[DFT-PBEsol] tetragonal Ti2NaCSb [#123]: electronic DOS in a window of about ±0.2 eV centered on the Fermi energy = 0.818 states/eV per atom
[vdW-DF-cx] NiCdGa4Bi4 [C222], at 3 GPa: electronic DOS in a window of about ±0.2 eV centered on the Fermi energy = 0.482 states/eV per atom
[LAK] hexagonal NiCrAs [#189], -3.6% biaxial strain in the (0001) plane: electronic DOS in a window of about ±0.2 eV centered on the Fermi energy = 0.291 states/eV per atom, spin polarization near the Fermi level = -0.04 %, max. atomic spin moment ms = 3.351 Bohr magnetons; vs experiment: unstrained NiCrAs (P-62m): ordered moment = 1.25 μB (powder, for Cr, neutron diffraction)
[DFT-PBE] B2 RuTi [#221], -0.8% biaxial strain in the (110) plane: electronic DOS in a window of about ±0.2 eV centered on the Fermi energy = 0.273 states/eV per atom, mean Fermi speed = 6.414 10⁵ m/s, strain-induced change in total energy = 2.255 meV atom⁻¹, mean in-plane normal stress in the tension-positive convention = -3.093 GPa
[DFT (LDA)] monoclinic Zn3CuO4 [#12], -1.5% biaxial strain in the (001) plane: electronic DOS in a window of about ±0.2 eV centered on the Fermi energy = 0.196 states/eV per atom, spin polarization near the Fermi level = 0.50 %, max. atomic spin moment ms = 0.467 Bohr magnetons, strain-induced change in total energy = 4.569 meV atom⁻¹, mean in-plane normal stress in the tension-positive convention = -5.135 GPa
[DFT-PBE] rhombohedral NbVSiN [#160]: electronic DOS in a window of about ±0.2 eV centered on the Fermi energy = 0.947 states/eV per atom, mean Fermi speed = 2.964 10⁵ m/s
[DFT-PBE] Ag3In3SnSb [Pm], +2.4% biaxial strain in the (010) plane, other dimensions held: electronic DOS in a window of about ±0.2 eV centered on the Fermi energy = 0.390 states/eV per atom, strain-induced change in total energy = 7.498 meV atom⁻¹, mean in-plane normal stress in the tension-positive convention = 1.941 GPa
[PW91] B2 AuMg [#221]: electronic DOS in a window of about ±0.2 eV centered on the Fermi energy = 0.280 states/eV per atom, mean Fermi speed = 13.48 10⁵ m/s